DFT results

Calculations on monoclinic Al₃FeO₆ [Pc, No. 7] with r²SCAN yield a heat of formation of -2.9 eV/atom.

With r²SCAN+rVV10, we obtain for monoclinic LiCrC₂N₄ [C2/c, No. 15] a heat of formation of -0.5 eV/atom.

With r²SCAN+D4, we obtain for tetragonal PNH₄ [P4₁, No. 76] a heat of formation of -0.2 eV/atom.

With r²SCAN, we obtain for triclinic Pt₂BaO₄ [P1̄, No. 2] a heat of formation of -1.4 eV/atom.

Calculations on BaRuO2N [P4/mmm] with r²SCAN+rVV10 yield a heat of formation of -1.4 eV/atom.

With r²SCAN, we obtain for hexagonal Ga₂Mg₃Yb₃Ge [P6̄2m, No. 189] a heat of formation of -0.5 eV/atom.

Calculations on orthorhombic vanadium(III) oxyfluoride [Cmmm, No. 65] with r²SCAN+rVV10 yield a heat of formation of -2.9 eV/atom.

With r²SCAN, we obtain for CsIr4B4 [P42/n] a heat of formation of -0.1 eV/atom.

Calculations on orthorhombic PdMg₆ [Cmcm, No. 63] with PBE yield a heat of formation of -0.2 eV/atom. Experimentally, PdMg6 (F-43m) has a formation enthalpy of -192 kJ/mol (powder, 298 K, solution calorimetry in liquid tin).

With r²SCAN+rVV10, we obtain for orthorhombic Au₂CuRbTe₂ [Cmme, No. 67] a heat of formation of -0.4 eV/atom.

Calculations on rhombohedral PBr₃Cl₁₄ [R3, No. 146] with r²SCAN+D3 yield a heat of formation of -0.4 eV/atom.

Calculations on monoclinic NaGeTaO₅ [C2/c, No. 15] with r²SCAN yield a heat of formation of -2.5 eV/atom.

Calculations on tetragonal Ga₃Mn₂ [P4/m, No. 83] with r²SCAN yield a heat of formation of -0.2 eV/atom.

With PBE, we obtain for cubic IrTa₃ [Pm3̄n, No. 223] a heat of formation of -0.5 eV/atom.

Calculations on orthorhombic WCsSbO₆ [Ima2, No. 46] with r²SCAN yield a heat of formation of -2.1 eV/atom.

With PBE, we obtain for tetragonal U₇N₆Te₄ [I4/mmm, No. 139] a heat of formation of -1.2 eV/atom.